DFT results

We ran r2SCAN on 4H-SiC [P63mc] and found that its shear modulus is 202 GPa and its Young's modulus of elasticity is 468 GPa. Measurements on it find a Young's modulus of 440 GPa (4-layer polytype, ceramic, mixed 4H/6H, powder with 0.22 wt% O, 3.19 g/cm3). Measurements on SiC (alpha, P63mc) find a shear modulus of 178 GPa (ceramic, 298 K, sintered, >98 wt% SiC, bulk density 3.14-3.18 g/cm3).

When hexagonal BiPd₂Te(11-22) [P-6m2, No. 187] is calculated with r2SCAN, the E_surf is 0.6 J/m^2.

We ran r2SCAN on orthorhombic Sc₂SrS₄ [Pnma, No. 62] and found that its CB to CB+1 separation ΔE at the CBM k-point is 0.47 eV, its smallest energy separation to the next band among states near the valence band maximum is 0.08 eV, its hole effective mass in the lightest direction is 0.39 m_0, its effective hole mass mh* along the direction of largest mass is 2.35 m_0, its magnitude of the exchange splitting of the valence band edge is 0.00 eV and its splitting between the top two valence bands at the VBM is 0.17 eV.

When KLaTe2 [R-3m] is calculated with r2SCAN, the volume per atom is 39 Å³/atom. Experiment gives it a volume of 38.36 Å³/atom (diffraction).

When a dilute Cr impurity in CsCl-type RhY is calculated with r2SCAN, the solution energy of Cr on the Y site is 0.84 eV, the solution energy of Cr on the Y site at saturation is 0.84 eV, the volume change per Cr atom substituting for Y is -11.8 Å3 and the solute–vacancy binding energy of Cr substituting for Y is 0.15 eV.

We ran LDA on orthorhombic Ni₄Hf₃Ge₄ [Immm, No. 71] and found that its incompressibility is 189 GPa.

When orthorhombic Zr₂₇HfTe₂₆ [Amm2, No. 38] is calculated with r2SCAN, the largest local moment is 0.26 μ_B, the μ_0M_s is 0.00 T and the magnitude of the spin polarisation of the Fermi-level density of states is 0.00 %.

When MgPd8Sb2 [Immm] is calculated with r2SCAN, the crystallographic density Dx is 10.21 g/cm3, the energy above the convex hull of competing phases is 8 meV atom⁻¹, the crystal binding energy relative to isolated atoms is 4.07 eV atom⁻¹ and the DOS(EF) is 0.29 per eV per atom.

We ran r²SCAN+U+rVV10 on trigonal Ti₂Sc₂Mg₂O₉ [P-3c1, No. 165] and found that its crystallographic density Dx is 3.91 g/cm3.

When orthorhombic Al₂MgSiN₄(0 1 0) [Pmn2₁, No. 31] is calculated with r²SCAN+rVV10, the depth of the valence band maximum below the vacuum level in semilocal DFT is 5.96 eV and the depth of the conduction band minimum below the vacuum level in semilocal DFT is 1.08 eV.

When tetragonal HfSiSe [P4/nmm, No. 129] is calculated with r2SCAN, the formation energy is -1.1 eV atom⁻¹.

We ran the study of a defect (r²SCAN, against HSE06's band edges) on a magnesium interstitial (Mgᵢ) in bismutocolumbite (NbBiO₄) and found that its formation energy of the defect with the Fermi level at mid-gap, under growth conditions that favour it is 0.43 eV and its formation energy of the interstitial with the Fermi level at midgap, referenced to the pure element is -3.35 eV.

We ran r²SCAN+D4 on monoclinic MoAs₂O₇ [P2₁/c, No. 14] and found that its shear modulus is 18 GPa and its Young's modulus of elasticity is 44 GPa.

When orthorhombic Au₂CuSr₃ [Pnma, No. 62] is calculated with r²SCAN+rVV10, the incompressibility is 39 GPa.

We ran r2SCAN on orthorhombic Zn₄Ca₃Si₄ [Immm, No. 71] and found that its formation energy is -0.4 eV atom⁻¹.

We ran r2SCAN on orthorhombic NbOBr₂ [Immm, No. 71] (non-spin-polarized) and found that its crystallographic density Dx is 4.39 g/cm3 and its crystal binding energy relative to isolated atoms is 4.75 eV atom⁻¹.

When CaAgPb [P-6m2] is calculated with r2SCAN, the volume per atom is 26 Å³/atom.

When monoclinic Ir₇Cr₃(1 1 -2) [C2/m, No. 12] (slab: large) is calculated with RPBE, the hydrogen adsorption energy calculated with the RPBE functional is -0.582 eV.

We ran r²SCAN+U with independent particles and HSE06's gap, at 589 nm on orthorhombic CoLi₂SiO₄ [Pmn2₁, No. 31] (gap: HSE06, wavelength: 589, thickness: 500) and found that its index of refraction at λ = 589 nm (if hν is below the direct bandgap) is 1.70 and its birefringence at 589 nm (if below the direct band gap) is 0.026.

We ran r²SCAN+rVV10 on cubic NbAg₃Te₄ [P-43m, No. 215] and found that its net spin moment is 0.0 μB/atom.

When hexagonal AlLa₃CaS₇ [P6₃, No. 173] is calculated with HSE06, the net spin moment is 0.0 μB/atom.

When monoclinic Tl₂F₃ [C2/m, No. 12] is calculated with HSE06, the calculated smallest direct band-gap energy Eg,dir is 2.85 eV and the calculated band gap including spin-orbit coupling is 2.35 eV.

We ran r²SCANh on tetragonal Ti₁₅CrPb₁₆O₄₈ [I4/mmm, No. 139] and found that its volume per atom is 12 Å³/atom.

We ran derived from a search for surface states (r²SCAN) on orthorhombic Ti₂BaO₅ [Pnma, No. 62] (remark: may differ on a face or cut of like energy) and found that its fraction of the bulk semilocal band gap retained at the surface is 96 %.